First-principles data

TcNiSi (Pnma) by DFT (r2SCAN) => E_f -0.5 eV atom⁻¹
FeRhF₈ (C2/m) by r2SCAN+U => E_f -1.9 eV atom⁻¹
CsAuS (Cmcm), spin-unpolarized by DFT (r2SCAN) => E_f -0.9 eV atom⁻¹
Na2AcBiO4 (C2) by DFT (r2SCAN) => E_f -2.1 eV atom⁻¹
Mo5Re2C5 (P-6m2) by DFT (r2SCAN) => E_f -0.1 eV atom⁻¹
LiSnBO₃ (P1̄) by DFT (r2SCAN) => E_f -2.2 eV atom⁻¹
Ti₅As₆ (C2/m) by DFT (r2SCAN) => E_f -0.9 eV atom⁻¹
SmFeO₃ (R3c) by DFT (r2SCAN) => E_f -2.7 eV atom⁻¹ [measured: SmFeO3 (Pnma): formation enthalpy -1367 kJ/mol (compiled experimental thermochemistry)]
TiVF₆ (Fm3̄m) by PBE0 => E_f -3.5 eV atom⁻¹
Tl₂Se (Cmc2₁) by r2SCAN+rVV10 => E_f -0.4 eV atom⁻¹ [measured: Tl2Se (phase not stated): formation enthalpy -94.1 kJ/mol (298.15 K)]
CsMgBr₃ (Pm3̄m) by r2SCAN+rVV10 => E_f -1.9 eV atom⁻¹
Ba2VO3F3 (Cm) by DFT-PBEsol => E_f -3.2 eV atom⁻¹